formula & symmetry & case & measured & functional & remark & result \\
\hline
Ca$_3$Sn & P6$_3$/mmc, no. 194 & - & - & r²SCAN & - & volume per atom 31.2 Å³ per atom \\
Ca$_2$AgAuAs$_2$(11$\bar{2}$0) slab & P$\bar{6}$m2, no. 187 & 8.8 Å slab & - & rev-vdW-DF2 & doubtful: it includes the strain energy of another functional's geometry & surface formation energy 0.92 J m⁻² \\
Ag$_2$In$_2$Sn(101) slab & P4/mbm, no. 127 & 7.6 Å slab & - & r2SCAN+SOC & doubtful: it includes the strain energy of another functional's geometry & surface formation energy 0.41 J m⁻² \\
KNaTeBr$_6$(11$\bar{2}$0) slab & P312, no. 149 & 11.0 Å slab & - & EV93 & - & electron affinity 4.81 eV \\
Ta5Nb4Pd & P4/mmm & (101) surface, 12.8 Å film & - & r2SCAN+SOC & - & surface formation energy 2.66 J m⁻² \\
LiPrGe & P$\bar{6}$2m, no. 189 & - & - & PET-OMat-S (machine-learned potential) & - & volume per atom 23.1 Å³ per atom \\
W$_5$Ag & - & (010)-oriented film, ~14 Å thick ({100} of the parent cubic lattice), outermost W replaced by Re & - & LDA & - & N(E) within ~0.2 eV of E$_F$ 0.914 states/eV per atom \\
CaNi$_4$Si$_6$ & I$\bar{4}$2m, no. 121 & - & - & PBEsol+DMFT & - & largest long-lived d-shell local moment in the paramagnetic state 0.025 μ_B; largest equal-time local magnetic moment of any d shell 0.958 μ_B; effective mass enhancement 1.067 \\
Cu5Zn4Sn & P4/mmm & - & - & r²SCAN & - & ρ 8.536 g/cc; mean nearest-neighbour (NN) spacing 2.567 Å; average distance from Sn to its 14 nearest neighbors 2.984 Å \\
KRhSeS & C2/m, no. 12 & - & - & PBEsol & doubtful & ε(0) 12.8 \\
Zr2Co3Al & P63/mmc & (10-10) surface, 8.7 Å film & - & LDA & - & work function φ 4.04 eV \\
WSiC2 & R3m & (11-20) surface, 7.7 Å film & - & LDA & - & work function φ 4.78 eV \\
Sr2MoW3S12 & C2 & - & - & mBEEF & - & computed bandgap energy 0.69 eV \\
Ca$_2$MgAsSb & Cmc2$_1$, no. 36 & Sc$_{Ca}$ (9-fold site), substituted fraction x = 1/12 & - & HSE06 & - & substitution energy 1.17 eV \\
Hf$_2$ZrTiSe$_8$ & C2/m, no. 12 & - & - & r2SCAN+D3(BJ) & - & formation enthalpy -1.48 eV atom⁻¹ \\
MgNi$_2$P$_2$(100) slab & I4/mmm, no. 139 & 11.5 Å slab & - & HSE06 & - & work function φ 4.46 eV \\
NiAu$_3$ & C2/m, no. 12 & - & - & PBEsol & - & N(E) within ~0.4 eV of E$_F$ 0.779 states/eV per atom \\
NbMoSe$_3$Te & Pmn2$_1$, no. 31 & two-dimensional (2D) nanosheet, 3L & - & MS-PBEl & doubtful & work function φ 5.45 eV \\
RuRh5Al6 & Immm & Sn substituting for Al (next to 6 Rh and 2 Ru), 1 in 12 & - & r2SCAN+SOC & doubtful & substitution energy 2.24 eV \\
In2Ga5P4As3 & Cm & neutral In vacancy (site 1 of 2), 28-atom cell, from the pure elements & - & PBEsol & - & formation energy 3.38 eV \\
HfPd$_5$Al & P4/mmm, no. 123 & - & - & PBEsol & doubtful & N(E) within ~0.4 eV of E$_F$ 0.211 states/eV per atom \\
GdTlTe$_2$ & R$\bar{3}$m, no. 166 & - & - & r²SCAN & - & magnetization M 1.75 μ_B/atom \\
V2Pd3 & I4/mmm & Pt substituting for Pd (next to 4 Pd and 8 V), 1 in 15 & - & MACE-MPA-0 (machine-learned potential) & - & substitution energy -0.79 eV \\
Co$_3$Al$_4$(11$\bar{2}$0) slab & R3m, no. 160 & 6.8 Å slab & - & HISS & - & magnetization M 0.74 μ_B/atom \\
WSnS$_3$Te & Imm2, no. 44 & - & - & r²SCAN & - & N(E) within ~0.4 eV of E$_F$ 0.328 states/eV per atom \\
GdYSc$_2$O$_6$ & Pmn2$_1$, no. 31 & - & - & r²SCAN & - & volume per atom 12.4 Å³ per atom \\
Sc$_2$AgGa & Fm$\bar{3}$m, no. 225 & Ag$_{Sc}^{×}$, 32 atoms/cell & - & TM & - & N(E) within ~0.4 eV of E$_F$ 0.746 states/eV per atom \\
orthorhombic LaGaO3 & Pnma & - & a = 5.486, b = 7.764, c = 5.514 Å (diffraction, on the paper's own axes) & HSE06 & - & a-axis lattice constant 5.507 Å; length of lattice vector b 7.780 Å; c 5.505 Å \\
NiCu3O6 & Cmmm & H substituting for O (4-fold site), 1 in 18 & - & r2SCAN+rVV10 & - & spin polarisation near the Fermi level -19.71 % \\
Nb2Ni2GeSi & P4mm & Mo substituting for Nb (next to 4 Ge, 4 Nb, 4 Ni and 1 Si), 1 in 8 & - & BEEF-vdW & - & N(E) within ~0.4 eV of E$_F$ 0.705 states/eV per atom \\
Hf$_4$N$_5$ & I4/m, no. 87 & - & - & LDA & doubtful: it includes the strain energy of another functional's geometry & formation enthalpy -2.28 eV atom⁻¹ \\
NaAcPb2S4 & I4/mmm & Ca substituting for Na, 1 in 4 & - & PBEsol & - & computed largest energy gap near the Fermi level 0.787 eV; computed HOMO-LUMO gap 0.000 eV \\